1. D022-Mn3Ga (I4/mmm), -1% uniaxial strain along [001]: optB88-vdW near-Fermi-level density of states (DOS, window half-width ≈ 0.2 eV) 0.816 states/eV per atom, average Fermi velocity 2.797 10⁵ m/s, spin polarization near EF -54.20 %, maximum atom-resolved spin moment 2.897 Bohr magnetons [experiment: unstrained Mn3Ga (I4/mmm): ordered moment = 3 μB (powder, for Mn, neutron diffraction)]
2. Mg3TlN (Pm-3m): OFR2 near-Fermi-level density of states (DOS, window half-width ≈ 0.2 eV) 0.284 states/eV per atom
3. MgTa2C (R3m): HSE06 hybrid DFT near-Fermi-level density of states (DOS, window half-width ≈ 0.2 eV) 0.266 states/eV per atom, average Fermi velocity 4.044 10⁵ m/s
4. Pt5Pd3 (R-3m): r2SCAN+D3(BJ) near-Fermi-level density of states (DOS, window half-width ≈ 0.2 eV) 1.695 states/eV per atom
5. ZnSiAs2 (R3m), 1.5 GPa: SCAN near-Fermi-level density of states (DOS, window half-width ≈ 0.2 eV) 0.109 states/eV per atom
6. SrMgLa2 (Fm-3m): WC near-Fermi-level density of states (DOS, window half-width ≈ 0.2 eV) 1.061 states/eV per atom, average Fermi velocity 3.260 10⁵ m/s
7. TaNbSiC3 (P3m1): HSE06 hybrid DFT near-Fermi-level density of states (DOS, window half-width ≈ 0.2 eV) 0.352 states/eV per atom, isotropic shear modulus μ (Hill approximation) 83.77 GPa, Young's modulus (Voigt–Reuss–Hill average) 222.6 GPa, elastic constant C11 381.6 GPa, elastic constant C12 124.8 GPa, elastic constant C13 132.8 GPa
8. Ir4Ni (R-3m), -1% biaxial strain parallel to (0001): HSE06 hybrid DFT near-Fermi-level density of states (DOS, window half-width ≈ 0.2 eV) 0.724 states/eV per atom, strain energy 6.728 meV atom⁻¹, average of the two in-plane principal stresses (tension taken as positive) -8.452 GPa